DFT results

PBE run on BaCuSF (P4/nmm) finished: average volume per atom = 19.3 Å^3/atom
revPBE+D3 run on KV2O4(IO3)3 (Ima2) finished: average volume per atom = 15.1 Å^3/atom; vs lab value: volume = 15.30 Å³/atom (293 K, diffraction)
HSEsol run on Cr3B4 (Immm) finished: average volume per atom = 8.2 Å^3/atom; vs lab value: volume = 8.20 Å³/atom (diffraction)
r2SCAN+D3 run on L12 Pd3Sn (Pm-3m) finished: average volume per atom = 15.7 Å^3/atom; vs lab value: volume = 15.71 Å³/atom (diffraction)
revPBE run on SrMg₃SiN₄ (I4₁/a) finished: average volume per atom = 13.0 Å^3/atom; vs lab value: volume = 12.40 Å³/atom (293 K, diffraction)
BEEF-vdW run on tolbachite (CuCl₂) (C2/m) finished: average volume per atom = 25.9 Å^3/atom; vs lab value: volume = 21.92 Å³/atom (diffraction)
LDA run on LuIr₂ (Fd-3m) finished: average volume per atom = 16.7 Å^3/atom; vs lab value: volume = 17.30 Å³/atom (diffraction)
r2SCANh run on Zn₂P₂S₆ (C2/m) finished: average volume per atom = 20.8 Å^3/atom
r2SCAN+D3 run on Magnéli phase W₁₈O₄₉ finished: average volume per atom = 13.1 Å^3/atom; vs lab value: volume = 13.13 Å³/atom (diffraction)
PBE0 run on beta-MgMoO₄ finished: average volume per atom = 13.4 Å^3/atom; vs lab value: volume = 13.23 Å³/atom (293 K, diffraction)
r2SCAN run on Cs2In2(Te4O10)(TeO3)2 (P-1) finished: average volume per atom = 18.4 Å^3/atom; vs lab value: volume = 17.95 Å³/atom (298 K, diffraction)
AM05 run on TmNi₂B₂C (I4/mmm) finished: average volume per atom = 10.3 Å^3/atom
PBE0 run on AgVO₂(IO₃)₂ (Pccn) finished: average volume per atom = 14.6 Å^3/atom
AM05 run on matlockite-type PbBrF finished: average volume per atom = 22.5 Å^3/atom; vs lab value: volume = 22.10 Å³/atom (diffraction)
r2SCAN run on Magnéli phase V₄O₇ finished: average volume per atom = 10.0 Å^3/atom; vs lab value: volume = 10.04 Å³/atom (diffraction)
RPBE run on spinel MnFe₂O₄ (Fd-3m) finished: average volume per atom = 11.2 Å^3/atom; vs lab value: volume = 10.96 Å³/atom (diffraction)